First-principles data

Experimentally, WMgO4 (P2/c) has a volume of 10.98 Å³/atom (diffraction). monoclinic WMgO4 was studied in DFT-PBEsol, where its volume equals 11 Å^3/atom. Within DFT-r2SCAN, a neutral Y vacancy in Y4PdGa12 (Im-3m) (34-atom cell) is found to have an average DOS within approximately ±0.4 eV of the Fermi level of 0.315 states/eV per atom. Zr4Se3S (C2) was studied in DFT-r2SCAN, where its volume equals 20 Å^3/atom. Within DFT (LDA), a neutral Se vacancy in a sheet of Sn3S4Se2 (36-atom supercell) (remark: doubtful) is found to have a net spin magnetic moment per cell of 0.298 Bohr magnetons and a maximum atom-resolved spin moment of 0.031 Bohr magnetons. Within DFT-PBEsol, HgZnBa3P4 (#8) is found to have a volume of 26 Å^3/atom. Cu4NiCo(11-20) surface (#156) (7.5 Å thick) was studied in DFT-r2SCAN (remark: doubtful: it includes the strain energy of another functional's geometry), where its E_surf equals 2.0 J m-2. Within DFT-r2SCAN, CoFe3Mn2 (#156) is found to have an average DOS within approximately ±0.4 eV of the Fermi level of 0.938 states/eV per atom, a spin polarization near EF of 33.33 % and a maximum atom-resolved spin moment of 2.614 Bohr magnetons. Se substituting for Bi in a sheet of CuZnBi (1 in 8) was studied in DFT-PBEsol (remark: doubtful), where its electron work function equals 4.0 eV. Ni4Ti7Sc (#8) (closely spaced dopants) was studied in PET-OMAD-S (machine-learned potential), where its pair interaction energy (negative = attractive) equals -0.435 eV. Within DFT-r2SCAN, Pd3Tl2Se4(1 1 0) surface (#69) (10.8 Å thick) is found to have a mean nearest-neighbour distance of 2.579 Å, a film thickness t from the outermost nuclear positions of 9.397 Å and a closest atom–atom distance of 2.433 Å. Within rVV10, Mn at the Te position (site 3 of 3) in α-As2Te3 (1/18 substitution) (remark: doubtful: the moment doesn't fit the electron count, so bands are partly filled on this k-mesh) is found to have a computed E_LUMO − E_HOMO of 0.000 eV. Within BEEF-vdW, Ru2MoTi3(1 1 0) surface (#123) (8.7 Å thick) is found to have an average DOS within approximately ±0.2 eV of the Fermi level of 0.958 states/eV per atom. FeCoScSi2 (#119) was studied in WC, where its average DOS within approximately ±0.4 eV of the Fermi level equals 0.622 states/eV per atom. When ZnS (phase not stated) is measured, the ionisation energy is 7.6 eV. Within DFT-PBEsol, 15R-ZnS(11-20) surface (#160) (3.8 Å thick) is found to have an ionization potential (IP) of 6.1 eV. Pd at the Rh position (next to 2 Al and 10 Rh) in AlRh7 (#225) (1/28 substitution) was studied in DFT-PBEsol, where its ΔE_sub equals 0.1 eV. InCu3Au2(10-10) surface (#189) (17.0 Å thick) was studied in DFT-PBEsol (remark: doubtful: the cells may differ in a second way, such as a distortion that only some of them made, so their differences needn't come from the stated change), where its average DOS within approximately ±0.2 eV of the Fermi level equals 0.296 states/eV per atom.